{"formula": "ordered Sn0.875Si0.125", "sg": "P3m1, trigonal", "case": "+1.5% isotropic strain within the (10-10) plane", "xc": "r2SCAN+D3(BJ)-ATM", "volume [Å³ per atom]": 33.6}
{"formula": "Mn2IrCu intermetallic", "sg": "C2/m, monoclinic", "xc": "PBEsol", "theoretical band-gap energy [eV]": 0.00}
{"formula": "titanium molybdenum sulfide (TiMoS4)", "sg": "P-6m2, hexagonal", "xc": "GFN1-xTB (tight binding)", "remark": "doubtful: it relaxed to a cell whose proportions differ from the given one's by over 8%", "incompressibility [GPa]": 55}
{"formula": "potassium tantalum sulfide (KTaS3)", "sg": "R3c, rhombohedral", "xc": "vdW-DF-cx", "remark": "without LO-TO splitting", "highest optical phonon frequency at Γ [cm⁻¹]": 490}
{"formula": "Sb2Se3", "case": "sheet", "xc": "PBEsol", "ionization energy [eV]": 5.27}
{"formula": "ordered Zr1.5Hf1.5N4", "sg": "Imm2, orthorhombic", "xc": "r²SCAN", "remark": "doubtful", "direction-averaged optical dielectric constant": 8.455}
{"formula": "Cr3Si", "sg": "Fm-3m", "xc": "MS2", "remark": "doubtful", "total magnetic moment per atom [μ_B/atom]": 0.50}
{"formula": "indium antimonide (InSb)", "expt.": "a = 6.47 Å (zinc blende, principal phase of zone-levelled In-Sb-Te ingot, X-ray diffraction), density = 5778 kg/m³ (sphalerite)", "xc": "PBEsol", "unit-cell edge length a [angstrom]": 6.522, "mass density [g/cm3]": 5.665, "average distance from each atom to its closest neighbor [angstrom]": 2.824}
{"formula": "Ag2CO3", "sg": "C2/m, monoclinic", "case": "under 7.5 GPa", "expt.": "Ag2CO3 (P21/m) at ambient pressure: volume = 12.57 Å³/atom (diffraction)", "xc": "PET-OMat-S (machine-learned potential)", "volume [Å³ per atom]": 11.9}
{"formula": "hafnium tantalum carbide (HfTaC2)", "sg": "P4/mmm, tetragonal", "xc": "PBEsol", "lowest zone-center optical phonon frequency (negative if imaginary) [cm⁻¹]": 162.7}
{"formula": "tetragonal BaO2", "sg": "I4/mmm, tetragonal", "case": "[100] axis strained uniaxially by +1%", "expt.": "unstrained BaO2 (I4/mmm): static permittivity = 10.7 (298 K, at 2 MHz)", "xc": "PBEsol", "ε(0)": 16.3}
{"formula": "ordered In0.25Ga0.25Al0.5N", "sg": "I-4, tetragonal", "xc": "r²SCAN", "direction-averaged optical dielectric constant": 5.185}
{"formula": "lanthanum lead tin oxide (La2PbSnO6)", "sg": "P4/mmm, tetragonal", "xc": "MACE-MPA-0 (machine-learned potential)", "formation energy from the elements [eV per atom]": -1.99}
{"formula": "Si2CGe", "sg": "P-4m2, tetragonal", "xc": "MACE-MPA-0 (machine-learned potential)", "remark": "doubtful: it relaxed to a cell whose proportions differ from the given one's by over 8%", "volume [Å³ per atom]": 14.9}
{"formula": "zirconium manganese silicide (Zr3Mn8Si)", "sg": "P3m1, trigonal", "case": "[0001] axis strained uniaxially by -2.4%", "xc": "CHGNet 0.3.0 (machine-learned potential)", "energy difference ΔE with respect to the unstrained lattice [meV per atom]": 3.106, "applied uniaxial stress (σ > 0 for tension) [GPa]": -3.206}
{"formula": "titanium yttrium aluminum oxide (TiYAl2O6)", "sg": "P-3m1, trigonal", "case": "strained +4.5% in shear between [1-100] and [0001]", "xc": "PET-OMat-S (machine-learned potential)", "energy difference ΔE with respect to the unstrained lattice [meV per atom]": 8.296, "shear stress component [GPa]": 5.383}
{"formula": "AgLaOSe", "sg": "P3m1, trigonal", "xc": "PBEsol", "remark": "doubtful: it includes the strain energy of another functional's geometry", "formation energy from the elements [eV per atom]": -1.64}
{"formula": "SnCN2H5Br3", "sg": "Amm2", "xc": "HSE06@PBE", "theoretical band-gap energy [eV]": 1.38}
{"formula": "sodium niobium osmium oxide (Na2NbOsO6)", "sg": "R-3, rhombohedral", "xc": "PBE", "density of states within about 0.2 eV of the Fermi energy [states/eV per atom]": 0.407}
{"formula": "calcium silver cobalt arsenide (CaAgCoAs2)", "sg": "I-4m2, tetragonal", "case": "-1.5% biaxial (001) strain at constant perpendicular cell length", "xc": "r²SCAN", "density of states within about 0.4 eV of the Fermi energy [states/eV per atom]": 0.443, "maximum local spin moment [μB]": 1.691}
{"formula": "titanium platinum selenide (TiPtSe4)", "sg": "P2/m, monoclinic", "xc": "LDA", "remark": "doubtful", "density of states within about 0.2 eV of the Fermi energy [states/eV per atom]": 0.299}
{"formula": "lead hafnium tin oxide (Pb3Hf2SnO9)", "sg": "P4/mmm, tetragonal", "case": "under 3 GPa", "xc": "HSE06", "theoretical minimum direct band gap [eV]": 3.623}
{"formula": "ordered Ca0.5Ba0.5HfO3", "sg": "Amm2, orthorhombic", "xc": "PBE", "average electron effective mass [m0]": 0.64}
{"formula": "ScInNP", "sg": "P3m1, trigonal", "case": "+1.5% isotropic strain within the (0001) plane", "xc": "GW (G0W0@PBE)", "theoretical minimum direct band gap [eV]": 1.950}
{"formula": "tantalum palladium germanide (TaPdGe)", "sg": "P4/nmm, tetragonal", "xc": "LDA", "remark": "doubtful: it includes the strain energy of another functional's geometry", "formation energy from the elements [eV per atom]": -0.23}
{"formula": "TaWS4", "sg": "P-6m2", "case": "+1.5% biaxial strain in the (0001) plane", "xc": "LDA", "density of states within about 0.2 eV of the Fermi energy [states/eV per atom]": 0.399, "energy difference ΔE with respect to the unstrained lattice [meV per atom]": 7.200, "mean in-plane stress σ_∥ (positive = tensile) [GPa]": 4.353}
{"formula": "lithium bismuth hafnium oxide (LiBiHf2O6)", "sg": "I-42m, tetragonal", "case": "under 4 GPa", "xc": "PBEsol", "average electron effective mass [m0]": 0.45}
{"formula": "ZrGe2SiO8", "sg": "Amm2, orthorhombic", "xc": "SevenNet-l3i5 (machine-learned potential)", "volume [Å³ per atom]": 10.3}
{"formula": "lead tantalum titanium oxide (Pb2TaTiO6)", "sg": "Fm-3m, cubic", "xc": "PBEsol", "volume [Å³ per atom]": 12.7}
{"formula": "B2 AgLi", "xc": "r2SCAN+rVV10", "remark": "doubtful", "mean Fermi velocity ⟨v_F⟩ [10⁵ m/s]": 9.404}
{"formula": "α-Ti", "case": "strained +1.8% in shear between [0001] and [1-100]", "xc": "GFN1-xTB (tight binding)", "energy difference ΔE with respect to the unstrained lattice [meV per atom]": 0.831, "shear stress component [GPa]": 0.831}
{"formula": "NbZrO4", "sg": "P-4m2", "xc": "optB86b-vdW", "volume [Å³ per atom]": 10.9}